{"formula": "BiTeCl", "sg": "P63mc", "xc": "PBE+D3(BJ)", "formation energy [eV per atom]": -0.63, "experiment": "formation enthalpy -165 kJ/mol (give or take 0.023, at 298 K, from vapour pressures)"}
{"formula": "Al3B3N5As", "sg": "No. 38", "xc": "LAK", "remark": "doubtful: it includes the strain energy of another functional's geometry", "formation energy [eV per atom]": -0.54}
{"formula": "ordered Ta0.5Nb0.5Co3", "sg": "No. 225", "xc": "DFT (r2SCAN)", "formation energy [eV per atom]": -0.04}
{"formula": "ordered In0.75Ga0.25As", "sg": "No. 25", "xc": "DFT-PBEsol", "formation energy [eV per atom]": -0.21}
{"formula": "GeSSe", "case": "two-dimensional structure", "xc": "DFT-PBE", "formation energy [eV per atom]": -0.13}
{"formula": "MgPb2S2Se", "sg": "No. 156", "xc": "SevenNet-l3i5 (machine-learned potential)", "formation energy [eV per atom]": -0.68}
{"formula": "Ti2Si3C5", "sg": "R3m", "xc": "TPSS", "remark": "doubtful: it includes the strain energy of another functional's geometry", "formation energy [eV per atom]": -0.24}
{"formula": "Mo4Co2C", "sg": "No. 227", "xc": "DFT-PBE", "formation energy [eV per atom]": -0.08}
{"formula": "Pt2Re2S7Se", "sg": "No. 156", "xc": "DFT-PBE", "remark": "doubtful: it includes the strain energy of another functional's geometry", "formation energy [eV per atom]": 0.02}
{"formula": "CaBPF10", "sg": "No. 189", "xc": "DFT-PBE", "formation energy [eV per atom]": -3.00}
{"formula": "Ca2PbF6", "sg": "No. 164", "xc": "LAK", "remark": "doubtful: it includes the strain energy of another functional's geometry", "formation energy [eV per atom]": -3.83}
{"formula": "TiTe (titanium monotelluride)", "sg": "No. 216", "xc": "DFT-PBE", "formation energy [eV per atom]": -0.16}